Hf₅ZrSe₃ (space group #146) was studied in LDA, where its enthalpy of formation equals -0.82 eV per atom.

Y₃Ta₂N₅O₂ (space group #139) was studied in HSE06, where its unit-cell parameter a equals 4.013 Å, its unit-cell edge length c equals 19.62 Å, its mass density equals 7.679 g/cc, its mean nearest-neighbor separation equals 2.111 Å, its shortest N–neighbor distance in the first coordination shell equals 1.972 Å and its distance from N to its farthest first-shell neighbor equals 2.013 Å.

Co₂TiCu₂ (space group #166) was studied in r2SCAN (remark: doubtful: it includes the strain energy of another functional's geometry), where its enthalpy of formation equals 0.16 eV per atom.

Hf₆PdSn (space group #143) was studied in r2SCAN, where its D(E) averaged from about 0.4 eV below to about 0.4 eV above EF equals 0.838 states/eV per atom.

Within HSE06, Sr₂MgNbO₆ (space group #12) is found to have a calculated VBM–CBM gap of 0.00 eV.

Within r2SCAN, ordered Hf₁.₅Zr₀.₅CTe (space group #156) is found to have a D(E) averaged from about 0.2 eV below to about 0.2 eV above EF of 0.213 states/eV per atom, a Hill shear modulus of 101.9 GPa, an isotropic Young's modulus in the Voigt–Reuss–Hill (VRH) scheme of 248.6 GPa, an elastic stiffness coefficient c11 of 268.1 GPa, an elastic stiffness coefficient c12 of 78.20 GPa and an elastic stiffness coefficient c13 of 87.92 GPa.

LuVPO (space group #51) (+2% biaxial strain in the (100) plane) was studied in MACE-MPA-0+D3(BJ) (machine-learned potential), where its volume per atom equals 17.1 Å^3/atom.

Within MACE-MPA-0 (machine-learned potential), LaNiO2 (space group P4/mmm) (+1.6% uniaxial strain along [001]) is found to have a volume per atom of 13.5 Å^3/atom.

SrHOF (space group #186) was studied in HSE06, where its CBM effective mass equals 0.50 mₑ.

Ge4Si5C3 (space group P3m1) (+1.6% biaxial strain in the (0001) plane, other dimensions held) was studied in r2SCAN-L, where its D(E) averaged from about 0.4 eV below to about 0.4 eV above EF equals 0.092 states/eV per atom.

Within PET-OMat-S (machine-learned potential), LaNiRhSn₂ (space group #129) is found to have an enthalpy of formation of -0.68 eV per atom.

Within r2SCAN, Rb₂K₂CdBi₂ (space group #166) is found to have an enthalpy of formation of -0.49 eV per atom.

ordered CaAlSi₀.₅Ge₀.₅O₄F (space group #5) was studied in HSE06, where its enthalpy of formation equals -3.05 eV per atom.

CaPtSb₂ (space group #129) was studied in SevenNet-0 (machine-learned potential), where its lowest ω_opt(Γ) (< 0 if imaginary) equals -67.69 1/cm.

ordered Cd₀.₅Mg₀.₅S₀.₅Te₀.₅ (space group #119) was studied in optB86b-vdW, where its D(E) averaged from about 0.2 eV below to about 0.2 eV above EF equals 0.117 states/eV per atom.

Within PBEsol, TaF₃Cl (space group #221) (remark: without LO-TO splitting) is found to have a highest optical phonon frequency at Γ of 410 1/cm.

HfSn₂Se₆ (space group #148) (-2% biaxial strain in the (0001) plane) was studied in r2SCAN+D3(BJ), where its calculated smallest valence-to-conduction band gap at the same k-point equals 0.909 eV.

Within MACE-MPA-0 (machine-learned potential), Ni₆In₂BiSb (space group #187) is found to have a Hill shear modulus of 42.61 GPa, an isotropic Young's modulus in the Voigt–Reuss–Hill (VRH) scheme of 112.9 GPa, an elastic stiffness coefficient c11 of 167.4 GPa, an elastic stiffness coefficient c12 of 108.3 GPa, an elastic stiffness coefficient c13 of 50.54 GPa and an elastic stiffness coefficient c33 of 212.9 GPa.

Within LDA, MoMnIrGe (space group #216) (-2% uniaxial strain along [001]) is found to have a calculated VBM–CBM gap of 0.00 eV.

Hf₂Sn₃Te₁₀ (space group #164) (+2% biaxial strain in the (0001) plane) was studied in r2SCAN+rVV10, where its D(E) averaged from about 0.4 eV below to about 0.4 eV above EF equals 0.291 states/eV per atom.

Within r2SCAN, beta-Nb₂C (space group #162) (at 3 GPa) is found to have a unit-cell parameter a of 5.409 Å, a unit-cell edge length c of 4.927 Å, a mass density of 7.895 g/cc, a mean nearest-neighbor separation of 2.180 Å, a shortest Nb–neighbor distance in the first coordination shell of 2.177 Å and a distance from Nb to its farthest first-shell neighbor of 2.200 Å. When Nb2C (Mo2C type, hexagonal, P63/mmc) at ambient pressure is measured, the density is 7.85 g/cm³ (calculated from the lattice). When Nb2C (hexagonal, P-31m) at ambient pressure is measured, a = 5.417, c = 4.972 Å.

Within HISS, Fe₃SiO (space group #63) is found to have a calculated VBM–CBM gap of 0.00 eV.

Within r2SCAN+D3(BJ), Ga (space group #229) is found to have a volume per atom of 17.7 Å^3/atom. In experiments on Ga (Cmcm), the volume is 18.63 Å³/atom (220 K, diffraction).

CrAg₇ (space group #139) was studied in r2SCAN (remark: not the ground state), where its largest local spin magnetic moment μ_spin equals 4.075 μ_B.

La₂GeCl₂ (space group #166) (+0.8% biaxial strain in the (0001) plane) was studied in r2SCAN+D3(BJ) (remark: doubtful), where its hole effective mass (harmonic mean over directions) equals 0.877 mₑ.

VB₂ (space group #166) was studied in PBEsol, where its enthalpy of formation equals -0.67 eV per atom. In the lab, VB2 (P6/mmm) shows a formation enthalpy of -203.76 kJ/mol (298 K).

RePt₃ (space group #194) was studied in SevenNet-0 (machine-learned potential), where its volume per atom equals 15.4 Å^3/atom.

Within LDA, Pd₂AuCuSn₄ (space group #162) (remark: doubtful: it includes the strain energy of another functional's geometry) is found to have an energy difference ΔE with respect to the P3̄m1 ordered configuration of 11.89 meV/atom.

Within PBEsol+DMFT, Pt7Ni5 (space group Pmm2) (+1% biaxial strain in the (010) plane) is found to have a maximum dynamically screened moment of a d shell in the paramagnetic state of 0.534 μ_B, a largest instantaneous d-shell magnetic moment of 1.058 μ_B and an effective mass enhancement of 1.816.

Within MACE-MPA-0 (machine-learned potential), Al₂GeO₂ (space group #139) is found to have an enthalpy of formation of -1.66 eV per atom.

Hf₂Se₃ (space group #12) was studied in r2SCAN, where its enthalpy of formation equals -1.43 eV per atom.

Within r2SCAN, Cd₂Sn₂HgTe₅ (space group #1) is found to have a D(E) averaged from about 0.4 eV below to about 0.4 eV above EF of 0.268 states/eV per atom and an energy difference ΔE with respect to the C2/m ordered configuration of 0.505 meV/atom.